First-principles data

When Sc5Al2N7 [R-3m] (+1.5% uniaxial strain along [11-20]) is calculated with DFT-PBE, the c-axis length is 52.98 Å, the crystal density is 4.169 g/cc, the mean NN distance is 2.168 Å, the minimum distance from Al to its nearest neighbors is 2.099 Å, the distance from aluminum to the furthest atom in its first coordination sphere is 2.154 Å and the ⟨ε$_⊥$⟩ is -0.311 %. When ZrSnS$_4$ [P$\bar{4}$m2, tetragonal] (4 GPa) is calculated with DFT (LDA) (remark: doubtful), the mean density of states in a window of roughly ±0.2 eV centred on E$_F$ is 0.120 states/eV per atom. We ran DFT-PBEsol on BaBrI [F-43m] (at 4 GPa) and found that its cell volume per atom is 36.9 A^3/atom. When Sr2ZrTiO6 [P4mm] (at 6 GPa) is calculated with PET-MAD-S 1.6 (machine-learned potential), the cell volume per atom is 12.7 A^3/atom. When Ga4SeS3 [P3m1] (-1.6% biaxial strain in the (0001) plane) is calculated with GW (G0W0@PBE), the calculated smallest valence-to-conduction band gap at the same k-point is 2.863 eV. When Zr$_4$Nb$_2$C$_3$N$_3$ [P3m1, trigonal] is calculated with revPBE (remark: doubtful: it includes the strain energy of another functional's geometry), the total energy minus that of the P$\bar{3}$m1 configuration in which 33% of pairs are unlike is 0.878 meV atom⁻¹. When SiC [P3m1, trigonal] is calculated with r2SCAN+rVV10, the cell volume per atom is 10.9 A^3/atom. Experiment gives SiC (R3m) a volume of 10.33 Å³/atom (diffraction). We ran DFT (r2SCAN) on TiMoAl$_6$ [P4/mmm, tetragonal] and found that its density of states at the Fermi level is 0.236 states/eV per atom. When Sc$_2$AlN$_3$ [P$\bar{3}$m1, trigonal] is calculated with DFT-PBE, the cell volume per atom is 10.5 A^3/atom. When Ag2CuAl [P3m1] (+1.6% uniaxial strain along [11-20]) is calculated with DFT (LDA), the mean density of states in a window of roughly ±0.2 eV centred on E$_F$ is 0.212 states/eV per atom. When ordered GeS$_{0.25}$Se$_{0.75}$ [Pm, monoclinic] (under uniaxial strain of -1% in the [100] direction) is calculated with r2SCAN+rVV10, the a-axis lattice constant is 4.475 Å, the lattice parameter b is 3.769 Å, the c-axis length is 10.88 Å, the crystal density is 5.061 g/cc, the mean NN distance is 2.506 Å and the minimum distance from Ge to its nearest neighbors is 2.410 Å. When tetradymite-type Sb2SeTe2 [R-3m] (+0.75% biaxial strain in the (0001) plane) is calculated with PBE+D3(BJ) (remark: without LO-TO splitting), the ω$_{max}$(Γ) is 177 cm-1. Measurements on unstrained Sb2SeTe2 (rhombohedral tetradymite-type, R-3m) find a highest zone-centre phonon of 168 cm⁻¹ (300 K, polarised micro-Raman). We ran DFT (r2SCAN) on TiNbRu$_4$Al$_2$ [R$\bar{3}$m, rhombohedral] ((0001)-plane biaxial strain: -0.5%) and found that its mean density of states in a window of roughly ±0.2 eV centred on E$_F$ is 0.530 states/eV per atom, its strain energy per atom is 0.849 meV atom⁻¹ and its average in-plane stress (tensile positive) is -2.030 GPa. We ran DFT-PBE on cubic SrVO3 [Pm-3m] (+1% biaxial strain in the (111) plane) and found that its mean density of states in a window of roughly ±0.2 eV centred on E$_F$ is 0.317 states/eV per atom and its maximum spin magnetic moment on a single atom is 0.000 μ_B. When Na$_3$SI [R3, rhombohedral] (using the Ag$_3$SI cell parameters) is calculated with r2SCAN+D4, the directionally averaged hole effective mass (harmonic mean) is 0.843 m_0. We ran DFT-PBE on ScNbSi$_2$ [Pmc2$_1$, orthorhombic] and found that its E$_{form}$ is -0.73 eV atom⁻¹.